SevenNet-0 (machine-learned potential) run on Ca2SiO4 (P-3m1) finished: cell volume per atom = 13.4 Å³/atom [experimental value: Ca2SiO4 (P21/c): volume 12.33 Å³/atom (diffraction)]
PBE run on tetragonal MgLa2O4 (I4/mmm, No. 139), +2.4% [110] uniaxial strain finished: cell volume per atom = 14.0 Å³/atom
PBE run on Cd5HgS3Se3 (Cm), +3% biaxial strain in the (001) plane finished: cell volume per atom = 29.1 Å³/atom
PBE+D3(BJ) run on orthorhombic GaB3N2P2 (Imm2, No. 44) finished: cell volume per atom = 14.2 Å³/atom
PBEsol run on ScInYGaN4 (P2/m) finished: cell volume per atom = 12.1 Å³/atom
MACE-MPA-0 (machine-learned potential) run on monoclinic Ga2PAs (Cm, No. 8), biaxial ε∥ = +2.4%, (010) plane finished: cell volume per atom = 23.0 Å³/atom
PBEsol run on orthorhombic ZnSiO3 (Imm2, No. 44), initial symmetry: Cm (No. 8) finished: cell volume per atom = 8.8 Å³/atom [experimental value: ZnSiO3 (C2/c): volume 11.05 Å³/atom (diffraction)]
r2SCAN run on ZrS2 (Pca21), +0.75% uniaxial strain along [100] finished: cell volume per atom = 20.3 Å³/atom
PBE run on orthorhombic CdHg2Zn2S5 (Imm2, No. 44), biaxial ε∥ = +0.75%, (010) plane finished: cell volume per atom = 24.1 Å³/atom
SevenNet-l3i5 (machine-learned potential) run on tetragonal CaAl2TiO6 (I-42m, No. 121) finished: cell volume per atom = 9.7 Å³/atom
PBE+D3(BJ) run on MoTeSe (R3m), +1% biaxial strain in the (0001) plane finished: cell volume per atom = 21.9 Å³/atom
PBE+U run on MgYCr3O8 (Cm) finished: cell volume per atom = 11.9 Å³/atom